r2SCAN gives antifluorite lithium oxide a theoretical least direct gap of 6.21 eV.
r2SCAN gives LaAl₃N₄ (I4̄2m) a theoretical least direct gap of 2.32 eV.
HSE06+D3 gives RuPoBr6 (P-31c) a theoretical least direct gap of 1.89 eV and a density of 5.65 g/cm³.
HSE06 gives Cs₄CuSb₃ (P2₁) a theoretical least direct gap of 1.00 eV and a theoretical band gap with spin-orbit coupling of 0.92 eV.
HSE06 predicts that FeGaN₂ (I4̄2d) has a theoretical least direct gap of 3.45 eV.
r²SCAN0 gives La₂Sm₃Th₃O₁₂ (R3m) (remark: 4f levels left out) a theoretical least direct gap of 1.79 eV.
r²SCAN+rVV10 predicts that indium sulfide (Cc) (spin polarisation off) has a theoretical least direct gap of 1.46 eV. Measurements on In2S3 (β, I41/amd) find a smallest direct gap of 2.0 eV (300 K, optical).
HSE06 gives NaMoGeP₃ (P3m1) a theoretical least direct gap of 0.99 eV.
r2SCAN gives Y₃CuO₅ (P2₁/m) a theoretical least direct gap of 2.69 eV.
HSE06 predicts that anti-Ruddlesden–Popper Ca4As2O (I4/mmm) has a theoretical least direct gap of 2.19 eV.
HSE06 gives VSCl (F4̄3m) a theoretical least direct gap of 1.90 eV.
HSE06 gives manganese silicon nitride (Pna2₁) a theoretical least direct gap of 4.35 eV.
HSE06+D3 predicts that BiCo2GaO5 (Cmcm) has a theoretical least direct gap of 3.48 eV and a density of 8.17 g/cm³.
r2SCAN predicts that Ca₂PdZrO₆ (C2/m) has a theoretical least direct gap of 1.44 eV.
HSE06 predicts that MnAs2O6 (P-31m) has a theoretical least direct gap of 3.76 eV.
HSE06 predicts that hafnium titanate (I4₁/a) has a theoretical least direct gap of 5.12 eV.
r²SCAN+U gives Be₂V(PO₄)₂ (P2₁/c) a theoretical least direct gap of 2.90 eV.
r²SCANh gives NaGaTe₂ (Pna2₁) a theoretical least direct gap of 2.53 eV, a theoretical band gap with spin-orbit coupling of 2.27 eV, a density of 4.23 g/cm³ and an energy above competing phases of 15 meV/atom.
r2SCAN predicts that Al₂Ge₃N₄ (P2₁/m) has a theoretical least direct gap of 0.66 eV.
HSE06 gives CsCuFe₂Se₃S (Imm2) a theoretical least direct gap of 1.62 eV and a theoretical band gap with spin-orbit coupling of 1.28 eV.
HSE06 predicts that rhombohedral chromium(III) sulfide has a theoretical least direct gap of 1.40 eV. Experimentally, it has a band gap of 0.98 eV (powder, UV-Vis absorption).
HSE06+D3 gives Mg₃SbAs (P3m1) a theoretical least direct gap of 1.26 eV, a density of 4.03 g/cm³ and an energy above competing phases of 23 meV/atom.
HSE06 predicts that Cd3IrO6 (R3) has a theoretical least direct gap of 1.78 eV.
r2SCAN predicts that ScAgC (F-43m) has a theoretical least direct gap of 0.66 eV.
HSE06 predicts that gallium monoxide (P4₂/m) has a theoretical least direct gap of 3.85 eV.
HSE06 predicts that ZrRuO4 (P21212) has a theoretical least direct gap of 0.36 eV.
r²SCAN+rVV10 gives Cu2TiO3(SeO3) (P-1) a theoretical least direct gap of 1.00 eV.
HSE06 gives Ca4Pd3RhF16 (P-1) a theoretical least direct gap of 2.60 eV, a density of 4.33 g/cm³ and an energy above competing phases of 57 meV/atom.
HSE06 predicts that TlAgHg₂Si₂O₂F₁₂ (P1) has a theoretical least direct gap of 1.76 eV and a theoretical band gap with spin-orbit coupling of 1.60 eV.
r²SCAN+rVV10 predicts that AgCu₂SbO₄ (C2/c) has a theoretical least direct gap of 0.27 eV.
r²SCAN+rVV10 predicts that ScB₃S₆ (P2₁/c) has a theoretical least direct gap of 1.76 eV.
r2SCAN gives FeGa₂Al (P4₂/m) a theoretical least direct gap of 0.65 eV.